Calculated properties

Q: What does r²SCAN give for the (100) HfCu4Zn4 surface (space group I4/mmm, #139) (film thickness 8.4 Å) (remark: doubtful)?
A: The density of states within about 0.2 eV of the Fermi level is 0.298 states/eV per atom.

Q: What does HISS+SOC give for neutral B at an interstitial site in Nb3WS8 (space group Cm, #8) (supercell size: 36 atoms)?
A: The density of states within about 0.4 eV of the Fermi level is 0.306 states/eV per atom.

Task: estimate the optB88-vdW result for Zr substituting for In in In2Si2O7 (space group C2/m) (1 in 8) (remark: doubtful: it includes the strain energy of another functional's geometry).
Answer: substitution energy -4.47 eV

Q: What does PBEsol give for a Cr-for-Y substitution in M-YTaO4 (substitution level 1/4)?
A: The substitution energy is 6.43 eV.

Task: estimate the HSE06 result for a Br-for-S substitution in a sheet of YSI (substitution level 1/12) (remark: doubtful).
Answer: work function 3.69 eV

Task: estimate the HSE06 result for EuMgAl3 (space group F222, #22).
Answer: magnetic moment 1.41 μB per atom

Q: What does r²SCAN give for a Zr-for-Ti substitution in Ti6PdSn (space group Pm-3, #200) (substitution level 1/24)?
A: The substitution energy is 0.16 eV.

Q: What does PBEsol give for the (110) L10 FeNi surface (film thickness 3.5 Å)?
A: The surface energy is 2.68 J/m².

Task: estimate the optB88-vdW result for the (101) surface of Sc5RhAg4 (space group P4/mmm) (9.7 Å film) (remark: doubtful: it includes the strain energy of another functional's geometry).
Answer: surface energy 1.48 J/m²

Q: What does LDA give for a Br-for-Te substitution in B1 NpTe (substitution level 1/16)?
A: The density of states within about 0.4 eV of the Fermi level is 3.587 states/eV per atom, the spin polarisation near the Fermi level is 85.64 %, the net spin moment of the cell is 70.72 μB and the largest spin moment on one atom is 3.854 μB.

Q: What does r²SCAN give for zircon (ZrSiO4)?
A: The shear modulus (Hill average) is 107.3 GPa, the Young's modulus (Hill average) is 278.2 GPa, the elastic constant C11 is 421.6 GPa, the elastic constant C12 is 66.39 GPa, the elastic constant C13 is 154.2 GPa and the elastic constant C33 is 480.3 GPa.
In the lab, it shows a shear modulus of 109 GPa (zircon, single crystal, 298 K, isotropic average, nonmetamict), a Young's modulus of 165 GPa (zircon, ceramic, 298 K), a C11 of 423.7 GPa (zircon, single crystal, nonmetamict), a C12 of 75.3 GPa (zircon, 293 K, resonant ultrasound spectroscopy), a C13 of 154.2 GPa (zircon, single crystal, set ii of three) and a C33 of 489.6 GPa (zircon).

Q: What does r²SCAN give for a F-for-O substitution (2-fold site) in CaGa2As2O7 (space group R32, #155) (substitution level 1/21)?
A: The substitution energy is 1.35 eV.

Q: What does HSE06 give for ScRu2Ga2 (space group P4/mbm, #127)?
A: The density of states within about 0.4 eV of the Fermi level is 0.282 states/eV per atom.

Task: estimate the optB88-vdW result for a neutral Al-on-Au antisite (4-fold site) in LaAu4ZnAl2 (space group R-3m, #166) (supercell size: 32 atoms).
Answer: density of states within about 0.4 eV of the Fermi level 0.397 states/eV per atom

Task: estimate the TM result for a neutral Mg vacancy defect (14-fold site) in Mg5AgZn2 (space group Fmmm, #69) (supercell size: 32 atoms).
Answer: density of states within about 0.4 eV of the Fermi level 0.332 states/eV per atom

Task: estimate the r²SCAN result for the (11-20) Ga2Al2NP3 surface (space group R3m, #160) (film thickness 9.2 Å).
Answer: mean distance to the nearest neighbour 2.140 Å, distance between the film's outermost nuclei 8.226 Å and shortest distance between two atoms 1.801 Å